DFT results

| Compound | Space group | Case | Theory | Result | experimental value |
|---|---|---|---|---|---|
| rhombohedral K₄ZnP₂ | R-3m | - | DFT-r2SCAN | atomic volume 34.2 Å3/atom | volume = 34.53 Å³/atom (diffraction) |
| trigonal SrCd₂Sb₂ | P-3m1 | using the SrMg₂Sb₂ cell parameters | DFT-PBE | nearest-neighbor distance averaged over all atoms 2.991 Å; average Cd-site bond length (4 nearest neighbors) 2.926 Å | - |
| W2MoGe2Si4 | Cm | -4.5% uniaxial strain along [010] | MACE-MPA-0 (machine-learned potential) | strain energy per atom 33.90 meV atom⁻¹; uniaxial stress (tension positive) -16.31 GPa | - |
| orthorhombic ordered Sn₀.₅Ge₀.₅O₂ | Cmmm | +1% isotropic strain within the (001) plane | PBE0@PBE | calculated smallest valence-to-conduction band gap at the same k-point 3.376 eV | - |
| monoclinic ordered Sn₀.₂₅Si₀.₇₅O₂ | C2 | +2% biaxial strain parallel to (001), zero out-of-plane strain | DFT-PBE | electron band mass 0.83 m0 | - |
| TiNbCN | R3m | +2.25% shear strain between [1-100] and [0001] | MACE-MPA-0 (machine-learned potential) | strain energy per atom 2.775 meV atom⁻¹; shear stress component 3.830 GPa | - |
| tetragonal ordered WGe₀.₅Si₀.₅O₄ | P-4m2 | - | PET-OMat-S (machine-learned potential) | atomic volume 26.5 Å3/atom | - |
| rhombohedral Rb₂ZnSeSO₆ | R-3m | - | DFT-PBE | electron band mass 0.59 m0 | - |